rhombohedral InB$_4$P$_5$ (R3m) by DFT (LDA) => volume 13.6 Å3/atom
trigonal silver scandium manganese chloride (AgScMnCl$_6$) (P312) by r²SCAN+rVV10 => volume 23.1 Å3/atom
rhombohedral SnGe$_3$S$_2$Se$_2$ (R3m), (0001)-plane biaxial strain: -0.5% by DFT-PBEsol => volume 21.6 Å3/atom
monoclinic aluminum gallium selenide (AlGaSe$_3$) (Cc) by DFT-r2SCAN => volume 28.0 Å3/atom
triclinic AsP$_3$O$_4$F$_4$ (P1) by rVV10 => volume 16.0 Å3/atom
tetragonal SnGeO$_4$ (I4$_1$md) by PET-OMat-S (machine-learned potential) => volume 11.2 Å3/atom
orthorhombic K$_3$H$_2$F (Immm) by DFT (LDA) => volume 18.7 Å3/atom
Ba2SrCaO4 (P2/m) by MS1 => volume 18.5 Å3/atom
Nb3VSi2C2 (P3m1) by TPSS => volume 13.3 Å3/atom
L12 Pd3Sn (Pm-3m), +3.6% biaxial strain in the (001) plane by AM05 => volume 16.0 Å3/atom [lab value: unstrained Pd3Sn (Pm-3m): volume 15.71 Å³/atom (diffraction)]
tetragonal magnesium selenide (MgSe) (P4$_2$/mnm), at a pressure of 3 GPa by DFT-HSE06 => volume 25.7 Å3/atom
orthorhombic intermetallic WMoRh$_2$ (Pmmm) by vdW-DF2 => volume 15.9 Å3/atom